Computed values

DFT (r2SCAN) predicts that rhombohedral F12MgRh3Tl2 (R-3m) has a partial DOS of Tl 6s states at E_F per eV and Tl atom of 0.003, a partial DOS of Tl 6p states at E_F per eV and Tl atom of 0.016, a partial DOS of Rh 4d states at E_F per eV and Rh atom of 1.08 and a partial DOS of F 2p states at E_F per eV and F atom of 0.078. r2SCAN+rVV10 predicts that trigonal Br6CsGeY (P312) has a Ge-site V_zz of -0.45 ×10²¹ V/m², an EFG asymmetry parameter η at the Ge site of 0.00, an absolute value of the nuclear quadrupole coupling constant of germanium of 2.12 MHz, a Ge NQR frequency ν_NQR (highest line) of 0.353 MHz, a Br-site V_zz of -12.3 ×10²¹ V/m² and an EFG asymmetry parameter η at the Br site of 0.81. r2SCAN+rVV10 predicts that rhombohedral AcPaPb2Se6 (R3) has a lead 6s occupation number per atom of 1.9, an occupied Pb 6s band center relative to the valence band maximum of -6.80 eV, a lead 6p occupation number per atom of 1.5, an actinium 6d occupation number per atom of 1.7, an actinium 5f occupation number per atom of 0.5 and an occupied Ac 5f band center relative to the valence band maximum of -2.62 eV. r2SCAN+rVV10 gives monoclinic C13H6O4S5 (Cm) an electron effective mass for density of states calculations of 5.2 m_e, an effective density of states in the conduction band at 300 K of 3e+20 cm⁻³, an E_CB2 − E_CB1 of 0.07 eV, a m_h* of 4.4 m_e, a m*_DOS,h of 7.4 m_e and a N_v at 300 K of 5e+20 cm⁻³. DFT (r2SCAN) gives hexagonal C2Hf4SbZn (P-6m2) an ε_1 at 633 nm of -8.9 and an ε_2 at 633 nm of 19. DFT (r2SCAN) predicts that stannite-type Cu2FeGeS4 has a maximum local spin magnetic moment μ_spin within a sphere of 3.21 μB. In experiments on it, the ordered moment is 3.5 μB (for Fe, 4.2 K, powder neutron diffraction). DFT (r2SCAN) gives ScRuSb (P-62m) an absorption cross section per unit volume of a small sphere in water from 400 to 700 nm of 12 μm²/μm³ and an absorption cross section per unit volume of a small sphere in water from 700 to 1350 nm of 5.9 μm²/μm³. r2SCAN+rVV10 predicts that trigonal Bi4Ca3Cu2Zn2 (P-3m1) has an average Bader volume per Ca atom of 15.0 Å³, an average Bader volume per Cu atom of 19.8 Å³, an average Bader volume per Zn atom of 18.8 Å³ and an average Bader volume per Bi atom of 39.5 Å³. DFT (r2SCAN) predicts that K4BiIn3O8 (R-3m) has an average Bader volume per K atom of 17.8 Å³, an average Bader volume per Bi atom of 17.7 Å³, an average Bader volume per In atom of 12.6 Å³ and an average Bader volume per O atom of 14.7 Å³. DFT (r2SCAN) gives orthorhombic OPY (Pnma) a partial DOS of Y 4d states at E_F per eV and Y atom of 0.001, a partial DOS of P 3p states at E_F per eV and P atom of 0.003 and a partial DOS of O 2p states at E_F per eV and O atom of 0.00. DFT (r2SCAN) predicts that triclinic Ag3AsMo3O13 (P-1) has an energy above hull (E_hull) of 0.0 meV atom⁻¹, a cohesive energy of 4.81 eV atom⁻¹ and a theoretical density of 5.52 g/cc. DFT (r2SCAN) predicts that BaLaAuSe3 (P21/m) has a non-SOC r2SCAN band gap of 1.02 eV.